Simulation summary

Within SevenNet-0 (machine-learned potential), PbPdS2 (Imma) (remark: doubtful: it relaxed to a cell whose proportions differ from the given one's by over 8%) is found to have a V/N of 24 Å³ per atom. Within DFT-r2SCAN, hcp Zr (remark: without LO-TO splitting) is found to have a maximum zone-center phonon frequency (no LO-TO splitting) of 144 cm⁻¹. Within DFT-PBE, monoclinic Al6AsP2Sb3 (Cm) (-1.6% axial strain in the [001] direction) is found to have a directional harmonic mean hole mass ⟨1/mh*⟩⁻¹ of 0.214 m_e, a total energy per atom referenced to zero strain of 1.876 meV per atom and a tension-positive uniaxial stress of -1.473 GPa. hexagonal ZrFe6Ge6 (P6/mmm) (under +3% shear between [1-100] and [11-20]) was studied in DFT-PBE, where its DOS within ~0.4 eV of EF equals 0.859 states/eV per atom, its spin polarization near the Fermi level equals -21.24 %, its maximum site-projected spin moment equals 1.948 Bohr magnetons, its total energy per atom referenced to zero strain equals 2.439 meV per atom and its τ equals 1.948 GPa. Experiment gives unstrained ZrFe6Ge6 (P6/mmm) an ordered moment of 1.96 μB (for Fe, 2 K, powder neutron diffraction). Within SCAN, rhombohedral Al3BSb4 (R3m) is found to have a DOS within ~0.2 eV of EF of 0.024 states/eV per atom. CsCl-type CoAl was studied in MEAM (force field) (remark: without LO-TO splitting), where its maximum zone-center phonon frequency (no LO-TO splitting) equals 301 cm⁻¹. tetragonal Mg2PdZn (P4/mmm) (-2% axial strain in the [110] direction) was studied in PET-OMat-S (machine-learned potential), where its V/N equals 17 Å³ per atom. Within GW (G₀W₀@PBE), tetragonal ordered In0.5Al0.5P (P-4m2) (+1.6% axial strain in the [001] direction) is found to have a theoretical minimum direct band gap of 2.439 eV. When In0.5Al0.5P (zincblende random alloy, F-43m) is measured, the smallest direct gap is 2.6 eV (film, low-temperature optical absorption). Na3MnCPO7 (P21/m) (-2% uniaxial strain along [001]) was studied in DFT-PBEsol, where its maximum site-projected spin moment equals 4.474 Bohr magnetons, its total energy per atom referenced to zero strain equals 1.636 meV per atom and its tension-positive uniaxial stress equals -2.059 GPa. α-GeS was studied in HSE06@PBE, where its theoretical band gap Eg equals 1.7 eV. Experiment gives it a band gap of 1.77 eV (B16). Within PET-OMat-S (machine-learned potential), Ti6PtPd (P4/mmm) is found to have a formation enthalpy of -0.4 eV/atom. Within DFT-r2SCAN, orthorhombic TaWMo2P4 (Amm2) ((001)-plane biaxial strain: -1%) is found to have a DOS within ~0.2 eV of EF of 0.450 states/eV per atom, a total energy per atom referenced to zero strain of 4.511 meV per atom and a mean in-plane stress (negative in compression) of -4.810 GPa. Within DFT-PBE, rhombohedral Pb2ZrSnO6 (R3m) ((0001) in-plane biaxial strain of +1.6%, no out-of-plane cell relaxation) is found to have an electron band mass of 0.36 m_e. Within PET-MAD-S 1.6 (machine-learned potential), monoclinic ScIn4AlN6 (Cm) (remark: without LO-TO splitting) is found to have a maximum zone-center phonon frequency (no LO-TO splitting) of 668 cm⁻¹. MgGeN2 (R3m) (+1.6% biaxial strain in the (0001) plane, other dimensions held) was studied in WC, where its total energy per atom referenced to zero strain equals 6.069 meV per atom and its mean in-plane stress (negative in compression) equals 4.851 GPa. Within PET-OMat-S (machine-learned potential), ScBN2 (P3m1) is found to have a V/N of 10 Å³ per atom.